First-principles data

crystal & symmetry & system & method & remark & result & measured \\
\hline
Al2BSb3 & I-4m2 & - & PET-OMAD-S (machine-learned potential) & - & elastic modulus C44 38.38 GPa; ν_VRH 0.280; calculated Vickers hardness (empirical relation) 4.785 GPa; longitudinal sound speed in the polycrystalline material 4.675 km s⁻¹; polycrystalline shear wave velocity 2.583 km s⁻¹; Debye temperature (elastic) 292.8 K & - \\
NbPtAl & F-43m & - & RPA@r²SCAN & - & formation energy from the elements -0.70 eV/atom & - \\
gallium phosphate & #82 & uniaxial strain ε = +1% along [110] & DSH & - & calculated smallest direct gap 10.01 eV & unstrained GaPO4 (P3121): band gap = 7.1 eV \\
AlInSc5N7 & #160 & - & GGA-PBEsol & - & V/N 10.9 Å3/atom & - \\
chalcopyrite AgAlS2 & I-42d & - & DD-PBE0 & - & calculated smallest direct gap 3.391 eV & band gap = 3.13 eV (chalcopyrite) \\
RuMn4Ta & #216 & ε_biax = -2% in the (111) plane & rVV10 & - & DOS near EF (about ±0.2 eV) 1.030 states/eV per atom; ΔE vs. the undeformed cell 15.88 meV atom⁻¹; half-trace of the in-plane stress tensor (compression negative) -10.17 GPa & - \\
In4PSb3 & #160 & ε_biax = -1.5% in the (0001) plane & r²SCAN & - & V/N 32.1 Å3/atom & - \\
AlInP2 & #122 & ε_biax = -3% in the (001) plane & PET-OMat-S (machine-learned potential) & - & ΔE vs. the undeformed cell 14.60 meV atom⁻¹; half-trace of the in-plane stress tensor (compression negative) -3.458 GPa & - \\
WC-type NbN & P-6m2 & - & HSE & - & V/N 10.7 Å3/atom & volume = 10.44 Å³/atom (diffraction) \\
CaTiO3 & Imma & - & mBEEF & - & calculated band-gap energy 2.67 eV & CaTiO3 (perovskite): band gap = 3.5 eV (approximate value) \\
B2PSb & #160 & - & QSGW & - & calculated band-gap energy 1.13 eV & - \\
Hf4TeSe3 & #107 & - & rev-vdW-DF2 & - & DOS near EF (about ±0.4 eV) 0.435 states/eV per atom & - \\
Pb3GaIn2Zn2Sr2 & #5 & - & HSE & - & formation energy from the elements -0.27 eV/atom & - \\
calcium disilicide & #212 & - & PET-OMAD-S (machine-learned potential) & - & longitudinal sound speed in the polycrystalline material 5.711 km s⁻¹; polycrystalline shear wave velocity 2.274 km s⁻¹; Debye temperature (elastic) 277.7 K & - \\
CuAu-ordered GaInP2 & #115 & 1/1 SL & AM05 & - & V/N 22.7 Å3/atom & - \\
In2GaP2Sb & I-4m2 & at 2 GPa & HSE & - & calculated smallest direct gap 0.950 eV & - \\
CaAu2SiS4 & #31 & - & PET-MAD-S 1.6 (machine-learned potential) & - & formation energy from the elements -0.85 eV/atom & - \\
Co3Si & P63/mmc & +2% biaxial strain in the (10-10) plane & PET-MAD-S 1.6 (machine-learned potential) & - & frequency of the lowest Γ-point optical mode (negative values denote imaginary frequencies) 57.57 cm-1 & - \\
WTiCrN3 & #156 & - & r²SCAN & - & DOS near EF (about ±0.2 eV) 0.402 states/eV per atom & - \\
Al2Pd & #189 & - & r²SCAN & - & ρab (phonon-limited, 300 K) 21.05 uOhm cm; ρc (phonon-limited, 300 K) 24.98 uOhm cm; λ 0.511; electron mean free path λ (300 K) 8.716 nm & - \\
In4GaP2As3 & #44 & ε_biax = +3% in the (001) plane & r²SCAN & - & V/N 26.9 Å3/atom & - \\
SnNi3N & #221 & ε_biax = -1.5% in the (111) plane & GGA-PBEsol & - & DOS near EF (about ±0.2 eV) 0.705 states/eV per atom; ΔE vs. the undeformed cell 2.888 meV atom⁻¹; half-trace of the in-plane stress tensor (compression negative) -2.739 GPa & - \\
Ba3CdSn2O8 & Pm & - & r²SCAN+D3(BJ) & - & effective mass of electrons 0.36 mₑ & - \\
Al5As4Sb & I-4m2 & - & GGA-PBEsol & doubtful & static εr 12.1 & - \\
Pd2LaB2C & #139 & - & GGA-PBEsol & - & V/N 13.1 Å3/atom & - \\
YNa2SbO4 & #10 & - & r²SCANh & - & calculated band-gap energy 2.16 eV & - \\
AgNb & #129 & - & HSE & doubtful & ⟨vF⟩ 5.359 10⁵ m/s & - \\
Nb4PdAg & Cmmm & - & rMS-RPBEl & - & V/N 17.0 Å3/atom & - \\
Zn8S7Se & #156 & - & HSE & - & calculated band-gap energy 2.80 eV & - \\
ScInS2 & P63/mmc & -4.5% biaxial strain in the (0001) plane & HSE & - & calculated band-gap energy 0.92 eV & - \\
Zn2MgAs2 & #12 & - & mTASK & - & calculated band-gap energy 1.38 eV & - \\
Ni2TiHfGe4 & #99 & - & r²SCAN & - & calculated band-gap energy 0.00 eV & - \\